[r2SCAN+rVV10] HfH2Te [R3m, #160], gap: HSE06, wavelength: 1550, thickness: 500: theoretical Kane energy of the transition across the least direct gap = 3.28 eV
[AMSET without the carriers' screening of phonons (r2SCAN's bands fitted to HSE06's, with spin-orbit coupling)] CdAlON [Pmc21]: mobility of holes at 300 K by AMSET = 20 cm²/(V s), peak power factor with holes at 300 K by AMSET = 4.3 μW/(cm K²), Seebeck coefficient with 10¹⁹ holes per cm³ at 300 K by AMSET = 345 μV/K, peak figure of merit with holes at 300 K for an assumed lattice = 0.12, mobility of holes at 300 K by AMSET along the second-best axis = 13 cm²/(V s), rate at which polar phonons scatter holes in the pure crystal at 300 K = 53.7 per ps
[r2SCAN] Cu2GeTe2Se [Cmc2_1, #36] (remark: without scattering by electrons): lattice thermal conductivity along a at 300 K by the Boltzmann equation in r2SCAN = 5.36 W/(m K), lattice thermal conductivity along b at 300 K by the Boltzmann equation in r2SCAN = 4.69 W/(m K), lattice thermal conductivity along c at 300 K by the Boltzmann equation in r2SCAN = 4.46 W/(m K), mean lattice thermal conductivity with one isotope of each element at 300 K by the Boltzmann equation in r2SCAN = 4.91 W/(m K), lattice thermal conductivity in its best direction at 300 K by the Boltzmann equation in r2SCAN = 5.36 W/(m K)
[G₀W₀@r2SCAN, with spin-orbit coupling where it matters, averaged at 300 K, over all directions] SnZr3O8 [P-43m, #215]: mean hole mass by G0W0 = 3.80 mₑ
[r2SCAN] Sc2Si2O7 [P21/c]: shear modulus = 81 GPa, Young's modulus = 208 GPa; vs experiment: Sc2Si2O7 (beta (type C), C2/m): Young's modulus 229 GPa (ceramic, 300 K, nanoindentation)
[r2SCAN0, of the electrons alone, at long wavelengths] rock-salt RbF: birefringence = 0.000, refractive index = 1.404; vs experiment: refractive index 1.396 (cubic, at 589 nm)
[r2SCAN+DMFT at 600 K with a fixed double counting] NbTiB2 [Amm2, #38], double counting: fixed, kelvin: 600: magnetic ions' share of the states at the poorer edge of the gap by DMFT, taken as 0 if there is no gap or a wide band sets it = 0.00 %
[anisotropic Eliashberg theory in r2SCAN] Li3Au13 [Amm2]: superconducting temperature by anisotropic Eliashberg theory in r2SCAN = 0.0 K
[r2SCAN+rVV10] CdRb2O2 [Pbcn, #60]: bulk modulus = 46 GPa
[AMSET without the carriers' screening of phonons (r2SCAN's bands fitted to HSE06's, with spin-orbit coupling)] LaTeCl [P4/nmm]: mobility of holes at 600 K by AMSET = 13 cm²/(V s), peak power factor with holes at 600 K by AMSET = 6.5 μW/(cm K²), Seebeck coefficient with 10¹⁹ holes per cm³ at 600 K by AMSET = 369 μV/K, peak figure of merit with holes at 600 K for an assumed lattice = 0.32, mobility of holes at 600 K by AMSET along the second-best axis = 16 cm²/(V s), rate at which polar phonons scatter holes in the pure crystal at 600 K = 223.6 per ps
[r2SCAN] CuBSeS [Cc, #9]: electronic permittivity by r2SCAN = 8.36
[Boltzmann equation in r2SCAN+rVV10, with Cs's mass set to 23] HoCsTe2 [R-3m, #166], temperature: 300, mass of: Cs, mass: 23.0: share of the lattice thermal conductivity that is tunnelling between modes at 300 K by the Boltzmann equation in r2SCAN, with one element's mass changed = 3.00 %, share of the heat-carrying phonons' scattering that is by four-phonon collisions at 300 K by the Boltzmann equation in r2SCAN, with one element's mass changed = 10.0 %, free path beyond which half of the heat is carried at 300 K by the Boltzmann equation in r2SCAN, with one element's mass changed = 19.1 nm, lattice thermal conductivity along a at 300 K by the Boltzmann equation in r2SCAN, with one element's mass changed = 3.12 W/(m K), lattice thermal conductivity along b at 300 K by the Boltzmann equation in r2SCAN, with one element's mass changed = 3.12 W/(m K), lattice thermal conductivity along c at 300 K by the Boltzmann equation in r2SCAN, with one element's mass changed = 2.18 W/(m K)
[HSE06] Ti2In2O7 [C2/m, #12]: theoretical least direct gap = 4.86 eV, theoretical band gap with spin-orbit coupling = 4.86 eV
[anisotropic Eliashberg theory in r2SCAN] Cu4SrSi3 [P4/mmm, #123], spin-orbit: if heavy: superconducting temperature by anisotropic Eliashberg theory in r2SCAN, with any correction for spin-orbit coupling = 0.2 K
[HSE06] Sc2SeS2 [Immm, #71]: theoretical least direct gap = 2.57 eV
[r2SCAN+rVV10] InAgTeSe [Cc, #9]: density = 5.86 g/cm³, energy above competing phases = 7 meV/atom, cohesive energy = 3.16 eV/atom
[r2SCAN0] Y2Ba3O6 [I4/mmm, #139]: electronic permittivity = 3.50, lowest optical vibration at Γ = 43 cm⁻¹, highest vibration at Γ, with the longitudinal shift = 668 cm⁻¹
[r2SCAN] Zr5O2N5 [C2/m, #12]: phonon-limited resistivity at 300 K along the best direction in r2SCAN = 26.27 μΩ cm
[a learned potential] Bi2CaSe4 [Pm, #6], pair: Bi Ca: cost of the cheapest exchange of two atoms by a learned potential, in cells that it relaxed and DFT didn't = -0.37 eV, height of the lowest other order in the smallest cells, or in any if it lies clearly below the crystal, by a learned potential, in cells that it relaxed and DFT didn't = -11 meV per atom
[r2SCAN] Ta2Ba3O8 [I4_1/a, #88]: formation energy = -3.2 eV/atom
[r2SCAN] ReCa4N4 [P-1, #2]: shear modulus = 53 GPa, Young's modulus = 133 GPa
[Boltzmann equation in r2SCAN+rVV10] Cu2AlS3 [Cc]: mean width of the phonons, as a share of their frequency, in r2SCAN with dispersion forces at 300 K = 2.0 %
[r2SCAN] Fe2DySi2 [I4/mmm, #139], (0 0 1) surface: surface energy = 2.0 J/m2
[r2SCAN] BaCd2O3 [Imm2]: theoretical band gap = 0.8 eV